Calculated properties

When hexagonal TiCu (space group No. 187) (under 4.5 GPa) is calculated with r2SCAN, the volume is 14 Å³/atom. In experiments on TiCu (P4/mmm) at ambient pressure, the volume is 14.08 Å³/atom (diffraction).
We ran LDA on trigonal PbZrBr6 (space group No. 149) and found that its formation energy is -1.5 eV/atom.
When tetragonal Cs2Tl2BrCl5 (space group No. 107) is calculated with r2SCAN (remark: doubtful: it includes the strain energy of another functional's geometry), the formation energy is -1.5 eV/atom.
We ran PBE0 on monoclinic manganous pyrophosphate (Mn2P2O7) (space group No. 12) (C2/m before relaxation) and found that its largest spin moment on one atom is 4.595 μB.
When PtCoNi2Si4 (space group Pm) (-0.8% uniaxial strain along [010]) is calculated with PET-OMAD-S (machine-learned potential), the energy relative to the unstrained cell is 0.180 meV/atom and the uniaxial stress, positive in tension is -0.557 GPa.
When orthorhombic copper silver sulfide (AgCuS) (space group No. 62) is calculated with PBEsol, the volume is 17 Å³/atom. Experiment gives AgCuS (Pmc21) a volume of 17.58 Å³/atom (13 K, diffraction).
When rhombohedral BiSbSe3 (space group No. 160) is calculated with PBE+D3(BJ), the density is 6.932 g/cm³, the mean distance to the nearest neighbour is 2.865 Å, the lattice constant a is 4.085 Å, the lattice constant c is 28.23 Å and the mean distance from the Se site to its first shell of neighbours is 2.929 Å.
When Fe20B6Sn3 (space group Fm-3m) is calculated with PBE, the lattice constant a is 10.83 Å.
When cubic Pb3SnO (space group No. 221) is calculated with LDA (remark: doubtful), the density of states within about 0.2 eV of the Fermi level is 0.211 states/eV per atom.
We ran PBE+D3(BJ) on hexagonal TaNbW2Se8 (space group No. 187) and found that its elastic constant C33 is 71.48 GPa, its elastic constant C44 is 16.29 GPa and its Poisson's ratio (Hill average) is 0.233.
When tetragonal PdSi2 (space group No. 140) is calculated with SevenNet-0 (machine-learned potential), the formation energy is -0.2 eV/atom.
We ran LDA on trigonal HfSSe (space group No. 156) and found that its lowest optical phonon at the zone centre (negative if imaginary) is 108.3 cm⁻¹.
When trigonal Hf2Zr3TiN6 (space group No. 156) (biaxial ε∥ = -1.2%, (0001) plane) is calculated with PET-OMAD-S (machine-learned potential), the energy relative to the unstrained cell is 3.827 meV/atom and the mean in-plane stress, positive in tension is -4.588 GPa.
When hexagonal Zr2TiCr12Fe (space group No. 187) is calculated with PBE, the magnetic moment is 0.0 μB/atom.
When a sheet of CuTe2Br is calculated with PBEsol, the electron affinity is 4.2 eV.
When cubic AgAl5Se8 (space group No. 216) is calculated with PBE+D3, the computed smallest direct gap is 0.424 eV.